{"formula": "ScSbSe2Te", "sg": "R3m", "case": "neutral Te-on-Se antisite (next to 6 Sb), 30-atom cell, from the pure elements", "xc": "PBE+D3(BJ)", "formation energy [eV]": 0.58}
{"formula": "TaW2N3", "sg": "P-6m2, hexagonal", "case": "neutral N-site vacancy (V_N) (next to 6 W), 24-atom cell, μ_i = μ_i(pure element)", "xc": "optB88-vdW", "remark": "doubtful: it includes the strain energy of another functional's geometry", "formation energy [eV]": 0.10}
{"formula": "PtIn2", "sg": "Fm-3m", "case": "(111) surface, 14.9 Å film", "xc": "PBE", "E_vac − E_F [eV]": 4.08}
{"formula": "NaAlSi", "sg": "P4/nmm, tetragonal", "case": "neutral O at an interstitial site (O_i), 24-atom cell, μ_i = μ_i(pure element)", "xc": "PBEsol", "formation energy [eV]": -3.28}
{"formula": "cotunnite (PbCl2)", "sg": "Pnma", "xc": "PBEsol", "ΔE_f [eV per atom]": -1.21, "measured": "formation enthalpy = -85.9 kcal/mol (single crystal, 298 K, emf)"}
{"formula": "ordered In0.5Ga0.5Se0.5Te0.5", "sg": "Cm, monoclinic", "case": "freestanding sheet, 3-layer stack", "xc": "HSE06@PBE", "theoretical energy gap [eV]": 0.98}
{"formula": "CoCuAl", "case": "thin (100)-oriented layer, with a thickness of about 7 Å", "xc": "vdW-DF", "remark": "doubtful", "E_vac − E_F [eV]": 4.10}
{"formula": "wurtzite CdS", "sg": "P63mc", "case": "(11-20) surface, 10.3 Å film", "xc": "HSE06", "theoretical energy gap [eV]": 2.76, "measured": "bulk CdS (P63mc): band gap = 2.4 eV (295 K)"}
{"formula": "ordered Sn0.5Si1.5GeC", "sg": "P3m1, trigonal", "case": "substitutional Sb on the Sn site (Sb_Sn), 1 in every 4 substituted", "xc": "PBEsol", "substitutional energy [eV]": 1.37}
{"formula": "Hf5CN4", "sg": "I4/m, tetragonal", "case": "neutral N-site vacancy (V_N), 30-atom simulation cell", "xc": "LDA", "average DOS within approximately ±0.4 eV of the Fermi level [states/eV per atom]": 0.284}
{"formula": "ordered Ge0.75Si0.25O2", "sg": "C2, monoclinic", "case": "neutral Ge-site vacancy (V_Ge) (site 2 of 2), 24-atom simulation cell", "xc": "PBEsol", "net μ_spin per cell [μ_B]": 4, "maximum site-projected spin moment [μ_B]": 0.805}
{"formula": "AuSn", "case": "thin (10-10)-oriented layer, with a thickness of about 8 Å", "xc": "PBEsol", "E_vac − E_F [eV]": 4.26}
{"formula": "ordered Ga0.5Al0.5P0.5Sb0.5", "sg": "R3m, rhombohedral", "case": "(11-20) surface plane, slab thickness = 4.1 Å", "xc": "PET-MAD-S 1.6+D3(BJ) (machine-learned potential)", "surface formation energy [J/m2]": 0.68}
{"formula": "rock-salt ScSb", "sg": "Fm-3m, cubic", "case": "(001) surface plane, slab thickness = 8.8 Å", "xc": "PET-MAD-S 1.6 (machine-learned potential)", "surface formation energy [J/m2]": 0.61}
{"formula": "ordered W0.5Mo0.5GeSi", "sg": "C2/m, monoclinic", "case": "(100) surface plane, slab thickness = 12.1 Å", "xc": "BLYP", "theoretical energy gap [eV]": 0.00}
{"formula": "monoclinic GaAlO3", "case": "(100) surface plane, slab thickness = 17.7 Å", "xc": "WC", "CBM depth below vacuum [eV]": 4.18}
{"formula": "CuBiOTe", "sg": "P4/nmm, tetragonal", "case": "(100) surface plane, slab thickness = 6.0 Å", "xc": "PBE+D3(BJ)", "remark": "doubtful: it includes the strain energy of another functional's geometry", "surface formation energy [J/m2]": 0.74}
{"formula": "MoGaAs", "sg": "Fmm2, orthorhombic", "case": "(110) biaxial strain, ε_∥ = +0.8%", "xc": "rev-vdW-DF2", "average DOS within approximately ±0.4 eV of the Fermi level [states/eV per atom]": 0.287}
{"formula": "ScAlO3", "sg": "R32, rhombohedral", "case": "substitutional F on the O site (F_O) (next to 2 Al), 16.7% F doping", "xc": "SCAN", "net μ_spin per cell [μ_B]": 1, "maximum site-projected spin moment [μ_B]": 0.404}
{"formula": "GeSSe", "sg": "P3m1", "case": "sheet, 2 layers", "xc": "HSE06", "remark": "doubtful: the step to a band edge, which was taken from another method's bands, may not hold here", "theoretical energy gap [eV]": 0.57}
{"formula": "LiMgAs", "sg": "F-43m", "case": "(110) surface, 4.4 Å film", "xc": "PBE", "valence band maximum below the vacuum level [eV]": 4.52}
{"formula": "CuAl6", "sg": "C2/m, monoclinic", "case": "(100) surface plane, slab thickness = 13.3 Å", "xc": "PBE+D2", "remark": "doubtful: it includes the strain energy of another functional's geometry", "surface formation energy [J/m2]": 1.29}
{"formula": "BiSbTe3", "case": "substitutional Si on the Sb site (Si_Sb) in a sheet, with 14.3% silicon and +0.8% equibiaxial strain in the sheet plane", "xc": "HSE06", "theoretical gap between the highest occupied and lowest unoccupied levels [eV]": 0.445, "maximum site-projected spin moment [μ_B]": 0.161}
{"formula": "CsCl", "sg": "Pm-3m", "case": "(110) surface, 8.4 Å film", "xc": "PBE+D4", "CBM depth below vacuum [eV]": 0.98}
{"formula": "AgCu", "sg": "C2/m, monoclinic", "case": "(001) surface plane, slab thickness = 17.2 Å", "xc": "PBEsol", "E_vac − E_F [eV]": 4.46}
{"formula": "CaCuO2", "sg": "P4/mmm", "case": "In substituting for Cu, 1 in 8", "xc": "r2SCAN", "substitutional energy [eV]": -0.38}
{"formula": "VGeO4", "sg": "Cmmm, orthorhombic", "case": "(100) surface plane, slab thickness = 12.7 Å", "xc": "PBEsol", "average DOS within approximately ±0.2 eV of the Fermi level [states/eV per atom]": 0.259, "maximum site-projected spin moment [μ_B]": 0.720}
{"formula": "SrTe2", "sg": "Pa-3, cubic", "case": "(001) surface plane, slab thickness = 15.9 Å", "xc": "HSE06@PBE", "theoretical E_g (direct) [eV]": 2.342}
{"formula": "SnSSe", "sg": "P-3m1, trigonal", "xc": "HSE06", "theoretical largest spacing between adjacent energy levels near the Fermi level [eV]": 1.487, "theoretical gap between the highest occupied and lowest unoccupied levels [eV]": 1.487, "measured": "SnSSe (alloy, P-3m1): band gap = 1.59 eV (nanostructure, diffuse reflectance)"}
{"formula": "CsLiBr2", "sg": "P4/nmm", "xc": "PBEsol", "average volume per atom [A^3/atom]": 32.2}
{"formula": "ordered In0.4Al0.6Sb0.4As0.6", "sg": "Cm, monoclinic", "case": "substitutional Si on the Sb site (Si_Sb) (next to 1 Al and 3 In), 1 in every 6 substituted", "xc": "r2SCAN", "remark": "doubtful: the moment doesn't fit the electron count, so bands are partly filled on this k-mesh", "net μ_spin per cell [μ_B]": 0.556, "maximum site-projected spin moment [μ_B]": 0.061}
{"formula": "SnPtS3Se", "sg": "Pm, monoclinic", "case": "freestanding sheet, 2-layer stack", "xc": "HSE06@PBE", "remark": "doubtful", "valence band maximum below the vacuum level [eV]": 6.66}